Calculated properties

- TaMo2CrN2 in P4mm, tetragonal, Pb_Ta defect, 1 in 4: DFT (PBEsol) a-axis length 3.082 Å, length of lattice vector c 7.525 Å, average of the 5 shortest interatomic distances from the doping site 2.379 Å, change in average atomic volume 3.072 %
- Sr2CuP2O8 in C2/m, monoclinic: DFT (PBEsol) (remark: not the ground state) a-axis length 11.49 Å, cell length b 5.071 Å, length of lattice vector c 6.553 Å [experiment: a = 11.515, b = 5.075, c = 6.574 Å (on the paper's own axes)]
- Cd3Zn3S2Se4 in Cm, monoclinic, Br_S defect (site 2 of 2), 1 in 6: r2SCAN meta-GGA a-axis length 15.38 Å, cell length b 4.125 Å, length of lattice vector c 9.897 Å, average of the 4 shortest interatomic distances from the doping site 2.813 Å, change in average atomic volume 2.635 %
- YP5 (yttrium pentaphosphide) in P21/m, monoclinic: r2SCAN meta-GGA a-axis length 4.970 Å, cell length b 9.418 Å, length of lattice vector c 5.367 Å, ρ 3.298 g/cm³, average distance from each atom to its closest neighbor 2.298 Å, conventional unit cell angle β 102.2 degrees
- W3Si4 in I4/mmm, tetragonal: r2SCAN meta-GGA a-axis length 3.182 Å, length of lattice vector c 19.00 Å
- Ba3Fe2AlO9 in P-3m1, trigonal: r2SCAN meta-GGA a-axis length 5.533 Å, length of lattice vector c 6.780 Å
- skippenite (Bi2Se2Te), Ge_Se defect, 1 in 14: r2SCAN+D3(BJ) a-axis length 4.236 Å, length of lattice vector c 29.48 Å, average of the 3 shortest interatomic distances from the doping site 2.870 Å, change in average atomic volume -1.593 %
- BeCdHgTe3 in Cm: r2SCAN meta-GGA a-axis length 14.63 Å, cell length b 4.383 Å, length of lattice vector c 6.334 Å
- Sc2Bi2Sb2Te9, isolated sheet: r2SCAN meta-GGA a-axis length 4.251 Å, cell length b 11.38 Å, thickness between the outermost atoms 7.621 Å
- Ba3ZrRu2O9 in P63/mmc, hexagonal, Sn_Ru defect, 1 in 4: r2SCAN meta-GGA a-axis length 5.838 Å, length of lattice vector c 14.42 Å, average of the 6 shortest interatomic distances from the doping site 2.061 Å, change in average atomic volume 2.273 %
- Co2NiCu3Al6 in Cm, monoclinic, Pd_Cu defect (site 2 of 3), 1 in 9: DFT (PBEsol) a-axis length 8.210 Å, cell length b 5.759 Å, length of lattice vector c 6.512 Å, average of the 14 shortest interatomic distances from the doping site 2.701 Å, change in average atomic volume 0.754 %
- D03 Fe3Ga, Ti_Ga defect, 1 in 8: r2SCAN meta-GGA (remark: doubtful) a-axis length 5.807 Å, average of the 8 shortest interatomic distances from the doping site 2.496 Å, change in average atomic volume 0.641 %
- In2Al5Sb7 in I-4m2, tetragonal: r2SCAN meta-GGA a-axis length 4.442 Å, length of lattice vector c 43.98 Å
- HfZrSbAs in P-3m1, Si substituting for As (next to 6 Zr), 1 in 8: r2SCAN meta-GGA a-axis length 3.914 Å, length of lattice vector c 13.27 Å, average of the 6 shortest interatomic distances from the doping site 2.639 Å, change in average atomic volume -0.096 %
- 9R-BaRuO3 in R-3m, Lu substituting for Ru (site 1 of 2), 1 in 6: r2SCAN meta-GGA a-axis length 5.778 Å, length of lattice vector c 22.11 Å, average of the 6 shortest interatomic distances from the doping site 2.180 Å, change in average atomic volume 3.549 %
- Cd2Zn2STe3 in Amm2, orthorhombic, Se_Te defect (site 2 of 2), 1 in 12: r2SCAN meta-GGA a-axis length 4.351 Å, cell length b 8.591 Å, length of lattice vector c 12.35 Å, average of the 4 shortest interatomic distances from the doping site 2.577 Å, change in average atomic volume -1.434 %
- Tl3AsSe3 (thallium arsenic selenide) in R3m, rhombohedral: r2SCAN meta-GGA a-axis length 10.08 Å, length of lattice vector c 7.189 Å, ρ 7.290 g/cm³, average distance from each atom to its closest neighbor 2.733 Å, minimum atomic pair distance r_min 2.402 Å [experiment: a = 9.87, c = 7.094 Å (single crystal, single-crystal X-ray diffraction), density 7.7 g/cm³]
- Be2BO3F in R-3c, rhombohedral, H_O defect, 1 in 18: HSE06 hybrid DFT a-axis length 4.424 Å, length of lattice vector c 25.02 Å, mean separation between the doped site and its nearest neighbour (NN) 1.200 Å, change in average atomic volume -0.357 %
- Rb2In2As2O in C2/m: r2SCAN meta-GGA a-axis length 13.07 Å, cell length b 4.307 Å, length of lattice vector c 8.069 Å
- Ba2PdZn4Ge3 in C222, orthorhombic, Al_Zn defect (site 3 of 3), 1 in 12: r2SCAN meta-GGA a-axis length 6.387 Å, cell length b 6.395 Å, length of lattice vector c 10.46 Å, average of the 5 shortest interatomic distances from the doping site 2.572 Å, change in average atomic volume 0.413 %
- Ga2NP in Cm, monoclinic, Cd_Ga defect (site 1 of 6), 1 in 12: r2SCAN meta-GGA a-axis length 18.61 Å, cell length b 3.467 Å, length of lattice vector c 5.850 Å, average of the 3 shortest interatomic distances from the doping site 2.261 Å, change in average atomic volume 2.168 %
- Sr3Ti2AlO9 in P-3m1, trigonal: r2SCAN meta-GGA a-axis length 5.473 Å, length of lattice vector c 6.706 Å
- BaCu2Al3 in P6/mmm, Pd substituting for Cu, 1 in 12: r2SCAN meta-GGA a-axis length 5.656 Å, length of lattice vector c 4.170 Å, average of the 6 shortest interatomic distances from the doping site 2.659 Å, change in average atomic volume 0.415 %
- TaSi6C7 in R3m, rhombohedral, Ge_C defect (site 7 of 7), 3.57% Ge: r2SCAN meta-GGA a-axis length 3.145 Å, length of lattice vector c 54.89 Å, average of the 4 shortest interatomic distances from the doping site 2.166 Å, change in average atomic volume 2.834 %